Computed values

According to PBE0@PBE, CdCl2 (cadmium chloride) (P-3m1) has a computed lowest direct band-gap energy E_dir of 5.713 eV. Measurements on CdCl2 (R-3m) find a band gap of 6.4 eV (single crystal, near-normal-incidence reflectance).
At the PET-OMat-S (machine-learned potential) level, PbSnSeTe (P4/mmm) (at 3 GPa) shows a V/N of 29.9 Å³ per atom.
At the DFT (PBE) level, t-hafnia shows a V/N of 11.2 Å³ per atom. In the lab, HfO2 (P21/c) shows a volume of 11.53 Å³/atom (diffraction).
According to DFT (PBEsol), germanium-I has a V/N of 22.9 Å³ per atom. When it is measured, the volume is 22.64 Å³/atom (298 K, diffraction).
According to DFT (PBE), A15 vanadium-gallium (Pm-3n) has a DOS within ~0.2 eV of E_F of 1.882 states/eV per atom.
According to SevenNet-0 (machine-learned potential), RuAl (ruthenium aluminide) (Pm-3m) (cell parameters taken from CoAl) has a bulk modulus B of 430 GPa.
According to DFT (PBE), TaNbP2 (Pmm2) (38% unlike-species pairs, Pmm2 ordering) has a formation enthalpy of -1.01 eV/atom.
According to DFT-LDA, Se3Cl2 (P2_1/c) ([100] axis strained uniaxially by +1.2%) has an energy relative to the unstrained structure of 0.207 meV per atom and a uniaxial stress (+ tensile, − compressive) of 0.320 GPa.
According to DFT (PBEsol), Cs2Ag2TiS4 (P4_2/mcm) has a V/N of 26.6 Å³ per atom. As measured, it has a volume of 27.35 Å³/atom (153 K, diffraction).
At the revTPSS level, ScH2F (P4/mmm) shows a computed lowest direct band-gap energy E_dir of 2.770 eV.
According to PBEsol+D3(BJ), sinoite (disilicon dinitride oxide) ([001] axis strained uniaxially by -1%) has a V/N of 11.5 Å³ per atom. Experimentally, unstrained Si2N2O (Cmc21) has a volume of 11.70 Å³/atom (diffraction).
According to PET-OMAD-S (machine-learned potential), CuIr (P-6m2) has a bulk modulus B of 250 GPa.